At the SevenNet-0 (machine-learned potential) level, a neutral iodine vacancy defect (3-fold site) in strontium iodide (SrI₂) in Pnma (in the strontium-rich limit, using a cell of 24 atoms) shows a formation energy of -0.86 eV.
According to MACE-MPA-0 (machine-learned potential), lead hafnium ruthenium oxide (Pb₂HfRuO₆) in P4/mmm has a mean atomic volume of 13.6 Å³ per atom.
At the r2SCAN+SOC level, the (001) surface of IrPtSi2 in P21/m (12.1 Å film) shows a work function of 4.74 eV.
According to PBE+D3(BJ), SbSeI in Pnma has a m_e* of 0.26 m_0.
At the LDA level, a neutral nitrogen vacancy defect in molybdenum nitride (MoN) in P6₃/mmc (32 atoms per supercell) shows a DOS near E_F (about ±0.4 eV) of 0.411 states/eV per atom.
At the r2SCAN+rVV10 level, iodine replacing tellurium in PbSnSe₂Te in R3m (site fraction 1/7) (remark: doubtful: it includes the strain energy of another functional's geometry) shows an energy of substitution of -0.79 eV.
According to MACE-MPA-0 (machine-learned potential), a (001) slab of hydrophilite (CaCl₂) (slab thickness = 6.2 Å) (remark: doubtful) has a γ_surf of 0.44 J/m2.
At the PBEsol level, the (001) surface of LuTaO4 in P2/c (10.5 Å film) shows an ionization potential (IP) of 6.60 eV.
At the HSE06@PBE level, a (110) slab of sodium platinum hydride (Na₂PtH₆) in Fm3̄m (slab thickness = 7.7 Å) shows a calculated lowest direct band-gap energy E_dir of 4.778 eV.
According to r²SCAN, the (010) surface of ScInN2 in C2/m (8.1 Å film) has a γ_surf of 2.39 J/m2.
According to LDA, a sheet of 1T-HfS₂ in P3̄m1 (1 monolayer) has a directional harmonic mean hole mass ⟨1/m_h*⟩⁻¹ of 0.233 m_0.
According to PBE+D3(BJ), a (100) slab of intermetallic AgCuIn₄ in I422 (slab thickness = 10.2 Å) (remark: doubtful) has a DOS near E_F (about ±0.2 eV) of 0.449 states/eV per atom.
According to r²SCAN, neutral lithium in an interstitial position in aluminum arsenide (AlAs) (in the aluminum-rich limit, using a cell of 54 atoms) has a formation energy of 0.39 eV.
According to PBEsol, C14 Laves phase ZrRe₂ (remark: doubtful: the average over energy may be far from the value at the Fermi level itself, and can even change the other way) has a DOS near E_F (about ±0.4 eV) of 0.927 states/eV per atom.
At the r²SCAN level, AlIn3Ga2P2Sb4 in C2 shows a heat of formation of -0.27 eV/atom.
According to PBEsol, a (010) film of lead telluride (PbTe) (t ≈ 8 Å, outermost Te atoms replaced with Se) has an electron affinity (EA) of 4.38 eV.
According to LAK, the (10-10) surface of wurtzite AlN in P63mc (13.5 Å film) (remark: doubtful: it includes the strain energy of another functional's geometry) has a γ_surf of 2.32 J/m2.
According to PBE, substitutional lithium in a sheet of C (site fraction 1/32) has a lattice parameter a of 2.476 Å, a separation of the outermost nuclei along the surface normal of 1.625 Å, an average nearest-neighbor distance at the 3-coordinate dopant site of 2.059 Å and a per-atom area change ΔA/A_0 of 0.637 %.
According to r²SCAN, a sheet of iron chloride (FeCl₃) (remark: not the ground state) has an electron affinity (EA) of 6.56 eV.
At the PBE level, barium replacing rubidium in cubic perovskite RbMgH₃ (site fraction 1/8) (remark: doubtful) shows a net μ_spin per cell of 0.000 Bohr magnetons and a largest local spin magnetic moment μ_spin of 0.000 Bohr magnetons.
At the PBE level, a (0001) slab of intermetallic LiMg₂ in P6₃/mmc (slab thickness = 15.1 Å) (remark: doubtful) shows a DOS near E_F (about ±0.2 eV) of 0.494 states/eV per atom.
At the PBE level, a (010) slab of cadmium copper germanide (CdCuGe) in Ima2 (slab thickness = 6.3 Å) shows a DOS near E_F (about ±0.2 eV) of 0.357 states/eV per atom.
According to revPBE, ZrGeO4 in Pmn21 has a calculated largest gap near E_F of 2.058 eV and a calculated energy gap between occupied and unoccupied states of 2.058 eV.
At the HSE06@PBE level, a (110) slab of gallium arsenide (GaAs) (slab thickness = 14.1 Å) shows an ionization potential (IP) of 5.25 eV. Experimentally, the (110) surface of GaAs (F-43m) has an ionisation energy of 5.56 eV ((110) face).